{"formula": "RuNb8O9", "sg": "Pmmm", "case": "no spin", "xc": "r²SCAN", "cell volume per atom [Å³/atom]": 12.3}
{"formula": "barium cobalt nitride (BaCoN)", "sg": "Pnma", "xc": "r²SCAN", "cell volume per atom [Å³/atom]": 20.3}
{"formula": "BaSrLuH7", "sg": "C2/c", "xc": "r²SCAN", "cell volume per atom [Å³/atom]": 14.3}
{"formula": "Mg-Mn-Ga compound MgMnGa₂", "sg": "P4/mmm", "xc": "r²SCAN", "cell volume per atom [Å³/atom]": 16.2}
{"formula": "Rb₃Mg₃CH₃Br₈", "sg": "Ama2", "xc": "r²SCAN+rVV10", "cell volume per atom [Å³/atom]": 24.6}
{"formula": "Ta8Au2C7", "sg": "P-3m1", "xc": "r²SCAN", "cell volume per atom [Å³/atom]": 12.4}
{"formula": "Bi12RhTa2TcO28", "sg": "P1", "xc": "HSE06", "cell volume per atom [Å³/atom]": 14.9}
{"formula": "Cu₃MnRb₆S₈Se₄Ta₂", "sg": "Fddd", "xc": "r²SCAN", "cell volume per atom [Å³/atom]": 28.9}
{"formula": "Ir6Pt2B8IBr2", "sg": "P-1", "xc": "r²SCAN", "cell volume per atom [Å³/atom]": 19.4}
{"formula": "Li₄₇NO₂₃Tc", "sg": "Pm", "xc": "PBE0", "cell volume per atom [Å³/atom]": 7.9}
{"formula": "CdS", "sg": "C2/m", "experiment": "CdS (F-43m): volume = 24.81 Å³/atom (diffraction)", "xc": "r²SCAN+rVV10", "cell volume per atom [Å³/atom]": 25.8}
{"formula": "indium gallium nitride (In₃GaN₄)", "sg": "P6₃mc", "xc": "r²SCAN+rVV10", "cell volume per atom [Å³/atom]": 14.3}
{"formula": "rubidium titanium nitride (RbTi₃N₄)", "sg": "R3̄m", "xc": "r²SCAN", "cell volume per atom [Å³/atom]": 11.6}
{"formula": "OS₂Tm₂", "sg": "P2₁/c", "xc": "r²SCAN+rVV10", "cell volume per atom [Å³/atom]": 18.1}
{"formula": "sodium bismuth oxide (NaBi₃O₈)", "sg": "C2/m", "xc": "r²SCAN+rVV10", "cell volume per atom [Å³/atom]": 13.5}
{"formula": "cobalt osmium silicide (CoOs₃Si₄)", "sg": "Im3̄m", "xc": "r²SCAN", "cell volume per atom [Å³/atom]": 12.3}
{"formula": "Cs-Li-Ba-Pt compound CsLi₂BaPt₂", "sg": "P4/nmm", "xc": "r²SCAN+rVV10", "cell volume per atom [Å³/atom]": 25.1}
{"formula": "FLa₃₂O₃₁S₁₆Se₈", "sg": "Pmm2", "case": "spin-unpolarized", "xc": "r²SCAN", "cell volume per atom [Å³/atom]": 20.5}
{"formula": "NaSrCaInO4", "sg": "P2/c", "xc": "r²SCAN", "cell volume per atom [Å³/atom]": 13.8}
{"formula": "A15 IrNb₃", "experiment": "volume = 16.89 Å³/atom (diffraction)", "xc": "revTPSS", "cell volume per atom [Å³/atom]": 16.8}
{"formula": "thallium aluminum sulfide (TlAlS₂)", "sg": "C2/c", "xc": "r²SCAN+rVV10", "cell volume per atom [Å³/atom]": 24.5}
{"formula": "As₈Ga₃₂NP₂₃", "sg": "I4̄2m", "xc": "r²SCANh", "cell volume per atom [Å³/atom]": 20.4}
{"formula": "AlMnO₁₆TaTi₅", "sg": "P2", "xc": "r²SCAN+U", "cell volume per atom [Å³/atom]": 10.1}
{"formula": "Y2MgAs2Te", "sg": "P4/nmm", "xc": "r²SCAN+rVV10", "cell volume per atom [Å³/atom]": 25.0}
{"formula": "Ta-Ni-Pd compound Ta₅Ni₁₃Pd₂", "sg": "I4/mmm", "xc": "r²SCAN", "cell volume per atom [Å³/atom]": 12.5}
{"formula": "lithium nickel boride (Li₂Ni₂B)", "sg": "Pbam", "xc": "r²SCAN", "cell volume per atom [Å³/atom]": 10.9}
{"formula": "barium titanium nitride (BaTi₄N₄)", "sg": "P4̄2m", "xc": "r²SCAN", "cell volume per atom [Å³/atom]": 15.3}
{"formula": "nickel vanadium oxide (NiV₂O₆)", "sg": "C2/m", "experiment": "NiV2O6 (P-1): volume = 10.88 Å³/atom (diffraction)", "xc": "r²SCAN+U+rVV10", "cell volume per atom [Å³/atom]": 10.7}
{"formula": "Ti6Pd16Be7", "sg": "Fm-3m", "xc": "LDA", "cell volume per atom [Å³/atom]": 13.0}
{"formula": "YNb3O6", "sg": "Cm", "xc": "PBEsol", "cell volume per atom [Å³/atom]": 12.6}
{"formula": "Be₂GeN₄Si", "sg": "Pmn2₁", "xc": "r²SCAN", "cell volume per atom [Å³/atom]": 8.8}
{"formula": "NaHf4C18S8", "sg": "P3m1", "xc": "r²SCAN+rVV10", "cell volume per atom [Å³/atom]": 15.5}